DFT results

With vdW-DF-C09, we obtain for WO2 (space group P21/c) a ΔHf of -1.9 eV per atom. Measurements on it find a formation enthalpy of -590.1 kJ/mol, or -2.039 eV/atom.
With PET-OMat-S (machine-learned potential), we obtain for Pb4MgS4Se (space group Cm) a ΔHf of -0.7 eV per atom.
With GGA-PBE, we obtain for TaTiC2 (space group R-3m) (-2.4% [1-100] uniaxial strain) a calculated bandgap of 0.0 eV.
With GGA-PBE, we obtain for InGaAl2P4 (space group Cm) (-3% biaxial strain in the (001) plane) a calculated bandgap of 1.1 eV.
Calculations on ZrSi3O8 (space group P-4m2) (under biaxial strain of +3% in the (001) plane) with rigid-ion Morse (force field) yield an average volume per atom of 21 Å^3/atom.
Calculations on Ag2NiGe2O6 (space group Fdd2) with r²SCAN yield a maximum atom-resolved spin moment of 1.650 μB.
With GGA-PBEsol, we obtain for NaFeO2 (space group R-3m) (non-spin-polarized) (remark: doubtful) a density of states within about 0.4 eV of the Fermi energy of 0.964 states/eV per atom.
With r²SCAN, we obtain for KNbO3 (space group P4mm) (-1.5% [110] uniaxial strain) (remark: doubtful) an orientationally averaged effective hole mass (harmonic average) of 1.493 mₑ.
Calculations on Ga2AlSb3 (space group P3m1) with r²SCAN yield a ΔHf of -0.2 eV per atom.
With HSE, we obtain for K2ZrO3 (space group Pnma) a calculated bandgap of 5.3 eV.
With PBEsol0, we obtain for Ta3NbSe10 (space group Cm) a calculated bandgap of 0.0 eV.
With PBE+D3(BJ), we obtain for SnSiO4 (space group I-4) ((110) plane strained biaxially by +1%, remaining dimensions unchanged) (remark: doubtful) an orientationally averaged effective hole mass (harmonic average) of 4.747 mₑ.
Calculations on MgZnO2 (space group P-4m2) (+2% biaxial strain in the (001) plane) with HSE06@PBE yield a calculated Eg^dir of 3.562 eV. As measured, MgZnO2 (alloy, P63mc) has a band gap of 4.5 eV (film).
Calculations on ScInN2 (space group P3m1) with MACE-MPA-0 (machine-learned potential) yield a lowest zone-centre optic mode frequency (negative when imaginary) of 79.19 1/cm.
With Vashishta (force field), we obtain for wurtzite SiC (input structure: wurtzite (B4)) a structural energy difference relative to the R3m form of 5.99 meV/atom.
Calculations on CdSnO2 (space group Imma) with PBE+D3(BJ) yield a mass density of 6.409 g cm⁻³, an avg. NN distance rNN of 2.216 angstrom, a cell length a of 5.556 angstrom, a lattice parameter b of 5.852 angstrom, a c of 8.387 angstrom and a mean distance between the cadmium site and the 4 closest atoms of 2.264 angstrom.
Calculations on ε-Ag3Sn (space group Pmmn) with LDA yield a density of states within about 0.2 eV of the Fermi energy of 0.265 states/eV per atom.
With LAK, we obtain for SiGe5P8 (space group Pm) (remark: doubtful: the gap is so narrow that the bands may be inverted) an electron band mass of 0.35 mₑ.
Calculations on PbHgSSe (space group R3m) with PET-OMat-S (machine-learned potential) yield a single-crystal elastic constant C11 of 43.63 GPa, a single-crystal elastic constant C12 of 28.03 GPa, a single-crystal elastic constant C13 of 21.48 GPa, a single-crystal elastic constant C33 of 34.71 GPa and a single-crystal elastic constant C44 of -5.58 GPa.
With r²SCAN, we obtain for ZrN (space group P63/mmc) a density of states within about 0.2 eV of the Fermi energy of 0.296 states/eV per atom and an average band velocity magnitude at EF of 6.317 10⁵ m/s.
With GGA-PBEsol, we obtain for Ba2OsAlO6 (space group Fm-3m) (remark: not the ground state) a lowest zone-centre optic mode frequency (negative when imaginary) of 136.0 1/cm.
With GGA-PBE, we obtain for B2 CoAl (space group Pm-3m) (+2% uniaxial strain along [111], other dimensions held) a density of states within about 0.2 eV of the Fermi energy of 0.466 states/eV per atom, an average band velocity magnitude at EF of 2.999 10⁵ m/s, an energy relative to the unstrained structure of 4.928 meV/atom and a tension-positive uniaxial stress of 6.735 GPa.
Calculations on ZnAl2SiO6 (space group P-3m1) (at p = 1.5 GPa) with PBE+D3(BJ) yield an orientationally averaged effective hole mass (harmonic average) of 1.372 mₑ.
With GGA-PBE, we obtain for InAu7O4 (space group C2/m) (+3% biaxial strain in the (100) plane) a calculated Eg^dir of 0.647 eV.
Calculations on Bi2RuFeO6 (space group R3) (-3.6% biaxial strain in the (0001) plane, other dimensions held) with GGA-PBEsol yield an avg. NN distance rNN of 2.022 angstrom, a min. Bi–1NN distance of 2.307 angstrom and a distance from Bi to its farthest first-shell neighbor of 2.420 angstrom.
With HSE, we obtain for ScAlN2 (space group R3m) a calculated bandgap of 4.2 eV.
Calculations on PtTl4 (space group Im-3m) (at p = 1 GPa) with r²SCAN yield a calculated bandgap of 0.0 eV.
Calculations on SnSi4 (space group C2) with GGA-PBEsol yield a mean distance between the tin site and the 4 closest atoms of 2.577 angstrom.
Calculations on Ta5VC6 (space group P-3m1) with GGA-PBEsol yield a density of states within about 0.4 eV of the Fermi energy of 0.366 states/eV per atom.
Calculations on La4HfZr2O12 (space group R-3) (+2% strain along the [11-20] axis, no transverse cell relaxation) with GGA-PBE yield an orientationally averaged effective hole mass (harmonic average) of 1.103 mₑ.
With MACE-MPA-0 (machine-learned potential), we obtain for LiH4GaO4 (space group P2/m) (remark: doubtful: it includes the strain energy of another functional's geometry) a ΔHf of -1.5 eV per atom.
With r²SCAN, we obtain for Fe2Bi3O7 (space group Cc) a total magnetic moment per atom of 0.1 μ_B/atom.